According to DFT-PBEsol, oxygen on the nitrogen site (site 2 of 3) in Ga2NAs [P3m1] (doped with 11.1% oxygen) has a unit-cell parameter a of 3.599 Å, a c of 17.93 Å, a doped-site bond distance d_avg, averaged over the 4 nearest neighbours of 2.250 Å and a volume change per atom of 1.128 %. According to DFT-PBEsol, an ultrathin sheet of TaSn2Se6 has a unit-cell parameter a of 3.667 Å, a b lattice parameter of 10.24 Å, an average nearest-neighbor distance of 2.625 Å, a geometric thickness (center to center of the outermost atoms) of 3.255 Å and a mean nearest-neighbour (NN) distance of tantalum for a coordination number of 6 of 2.591 Å. At the DFT-PBEsol level, In4AlAs5 [R3m] shows a unit-cell parameter a of 4.249 Å and a c of 52.04 Å. At the DFT-PBE level, titanium on the scandium site in La3ScGe3 [P-6m2] (substitution level 1/4) shows a unit-cell parameter a of 4.658 Å, a c of 10.64 Å, a doped-site bond distance d_avg, averaged over the 3 nearest neighbours of 2.594 Å and a volume change per atom of -1.074 %. At the DFT-PBEsol level, a slab cut parallel to the (110) plane of silica (film thickness ~12 Å) shows a unit-cell parameter a of 2.683 Å, a b lattice parameter of 5.931 Å, an average nearest-neighbor distance of 1.733 Å and a geometric thickness (center to center of the outermost atoms) of 11.35 Å. According to DFT-r2SCAN, scandium tantalate [I-4m2] has a unit-cell parameter a of 3.933 Å and a c of 10.28 Å. According to DFT-PBE, a sheet of GeSe has a unit-cell parameter a of 3.975 Å, an average nearest-neighbor distance of 2.542 Å, a geometric thickness (center to center of the outermost atoms) of 2.590 Å and a mean nearest-neighbour (NN) distance of selenium for a coordination number of 3 of 2.620 Å. At the DFT-PBE level, carbon on the nitrogen site in calcium nitride chloride [P-3m1] (substitution level 1/9) shows a unit-cell parameter a of 3.644 Å, a c of 6.875 Å, a doped-site bond distance d_avg, averaged over the 6 nearest neighbours of 2.517 Å and a volume change per atom of 1.243 %. According to DFT-PBEsol, aluminum on the silicon site (site 8 of 8) in Hf3TaTi4Si8 [Pm] (doped with 12.5% aluminum) has a unit-cell parameter a of 5.107 Å, a b lattice parameter of 3.675 Å, a c of 13.53 Å, a doped-site bond distance d_avg, averaged over the 9 nearest neighbours of 2.638 Å and a volume change per atom of 1.518 %. At the DFT-PBE level, CrMoCN [Pmm2] shows a unit-cell parameter a of 2.718 Å, a b lattice parameter of 2.812 Å and a c of 4.853 Å. According to DFT-r2SCAN, Li5NCl2 [R-3m] has a unit-cell parameter a of 3.623 Å, a c of 28.56 Å, a crystallographic density Dx of 1.835 g/cm^3, an average nearest-neighbor distance of 2.186 Å and a minimum interatomic distance of 1.905 Å. At the DFT-PBEsol level, carbon on the nitrogen site (site 2 of 8) in Sn3GeSi2N8 [Pm] (doped with 6.25% carbon) shows a unit-cell parameter a of 8.321 Å, a b lattice parameter of 3.162 Å, a c of 8.369 Å, a doped-site bond distance d_avg, averaged over the 3 nearest neighbours of 2.013 Å and a volume change per atom of 1.009 %. According to DFT-PBE, nitrogen on the oxygen site in LiCuAg6O4 [C2] (substitution level 1/8) has a unit-cell parameter a of 8.443 Å, a b lattice parameter of 9.832 Å, a c of 5.785 Å, a doped-site bond distance d_avg, averaged over the 5 nearest neighbours of 2.080 Å and a volume change per atom of 0.162 %. At the PBE+D3(BJ) level, tellurium on the selenium site in NbWS2Se2 [P-6m2] (substitution level 1/8) shows a unit-cell parameter a of 3.302 Å, a c of 12.35 Å, a doped-site bond distance d_avg, averaged over the 3 nearest neighbours of 2.713 Å and a volume change per atom of 1.346 %. At the DFT-PBEsol level, nickel on the iron site in CoFe [R-3m] (substitution level 1/16) shows a unit-cell parameter a of 2.491 Å, a c of 12.07 Å, a doped-site bond distance d_avg, averaged over the 12 nearest neighbours of 2.460 Å and a volume change per atom of -0.314 %. At the DFT-PBEsol level, TaVO4 [Cmmm] shows a unit-cell parameter a of 6.549 Å, a b lattice parameter of 6.654 Å and a c of 2.995 Å. At the DFT-PBEsol level, Sn substituting for Sb in Heusler MnNi2Sb [Fm-3m] (1 in 8) shows a unit-cell parameter a of 5.967 Å, a doped-site bond distance d_avg, averaged over the 8 nearest neighbours of 2.614 Å and a volume change per atom of -0.108 %. At the PBE+D3(BJ) level, iron on the molybdenum site (next to 6 S) in molybdenum sulfide selenide [P-3m1] (substitution level 1/12) shows a unit-cell parameter a of 3.212 Å, a c of 24.67 Å, a doped-site bond distance d_avg, averaged over the 6 nearest neighbours of 2.309 Å and a volume change per atom of -0.503 %. At the DFT-PBEsol level, tin on the gallium site (site 3 of 4) in Ga4PbSi [R3m] (doped with 6.25% tin) shows a unit-cell parameter a of 3.974 Å, a c of 27.77 Å, a doped-site bond distance d_avg, averaged over the 7 nearest neighbours of 2.983 Å and a volume change per atom of 1.580 %. According to DFT-PBEsol, cubic barium stannate has a unit-cell parameter a of 4.135 Å, a crystallographic density Dx of 7.141 g/cm^3, an average nearest-neighbor distance of 2.239 Å and a mean nearest-neighbour (NN) distance of barium for a coordination number of 12 of 2.924 Å. As measured, BaSnO3 (Pm-3m) has a = 4.117 Å (cubic) and a density of 7.24 g/cm³. According to DFT-r2SCAN, nickel on the cobalt site in IrCo3Si4 [R3] (doped with 16.7% nickel) has a unit-cell parameter a of 6.344 Å, a c of 7.813 Å, a doped-site bond distance d_avg, averaged over the 13 nearest neighbours of 2.569 Å and a volume change per atom of 0.494 %. According to PBE+D3(BJ), Ga4TeSe3 [P3m1] has a unit-cell parameter a of 3.864 Å and a c of 16.00 Å. According to DFT-PBEsol, Pb2GaNbO6 [P4/mmm] has a unit-cell parameter a of 3.971 Å, a c of 7.935 Å, a crystallographic density Dx of 8.930 g/cm^3, an average nearest-neighbor distance of 2.109 Å and a mean nearest-neighbour (NN) distance of niobium for a coordination number of 6 of 1.979 Å. According to DFT-PBE, Zr2CrB2 [P4/mbm] (remark: not the ground state) has a unit-cell parameter a of 6.208 Å and a c of 3.409 Å. At the DFT-PBE level, HfTiSi4 [P2/c] shows a unit-cell parameter a of 6.087 Å, a b lattice parameter of 4.936 Å and a c of 6.087 Å. At the DFT-PBEsol level, 2H delafossite copper aluminum oxide (at a (0001) biaxial strain of -1%) shows a unit-cell parameter a of 2.821 Å and a c of 11.32 Å. As measured, unstrained CuAlO2 (P63/mmc) has a = 2.863, c = 11.314 Å. At the DFT-PBEsol level, gold on the germanium site (next to 1 Se and 5 Te) in Sn4Ge2Se3Te3 [Pm] (substitution level 1/4) shows a unit-cell parameter a of 7.343 Å, a b lattice parameter of 4.182 Å, a c of 10.42 Å, a doped-site bond distance d_avg, averaged over the 6 nearest neighbours of 2.931 Å and a volume change per atom of -1.776 %. According to DFT-r2SCAN, vanadium on the hafnium site in HfTiZr2O8 [I-42m] (substitution level 1/5) has a unit-cell parameter a of 5.023 Å, a c of 10.35 Å, a doped-site bond distance d_avg, averaged over the 8 nearest neighbours of 2.106 Å and a volume change per atom of -1.242 %. At the PBE+D3(BJ) level, Bi substituting for Se (next to 2 Ti and 1 Zr) in ZrTiSe4 [P2/m] (under -1.5% of biaxial strain in the (100) plane, 6.25% Bi) shows a unit-cell parameter a of 6.086 Å, a b lattice parameter of 3.559 Å, a c of 6.171 Å, a doped-site bond distance d_avg, averaged over the 3 nearest neighbours of 3.004 Å and a volume change per atom of 1.904 %. According to DFT-r2SCAN, chlorine on the oxygen site (site 2 of 4) in Ga2Al2SnO8 [C2/m] (doped with 2.5% chlorine) has a unit-cell parameter a of 12.03 Å, a b lattice parameter of 3.074 Å, a c of 9.482 Å, a doped-site bond distance d_avg, averaged over the 3 nearest neighbours of 2.412 Å and a volume change per atom of 2.898 %. According to PBE+D3(BJ), Nb substituting for Hf in 1T-HfSe2 [P-3m1] (1 in 9) has a unit-cell parameter a of 3.681 Å, a c of 6.077 Å, a doped-site bond distance d_avg, averaged over the 6 nearest neighbours of 2.620 Å and a volume change per atom of -2.178 %. According to DFT-PBE, silicon on the phosphorus site in Mg2PBr [R3m] (substitution level 1/7) has a unit-cell parameter a of 4.298 Å, a c of 21.57 Å, a doped-site bond distance d_avg, averaged over the 4 nearest neighbours of 2.580 Å and a volume change per atom of 1.379 %.